[PET-OMAD-S+D3(BJ) (machine-learned potential)] rhombohedral BiSbSe2Te (space group R3m): bulk modulus B0 = 54 GPa; vs experiment: BiSbSe2Te (alloy, R-3m): bulk modulus 46.5 GPa (high-pressure X-ray diffraction)
[GGA-PBE] monoclinic Ga4PAs2Sb (space group Pm): bulk modulus B0 = 54 GPa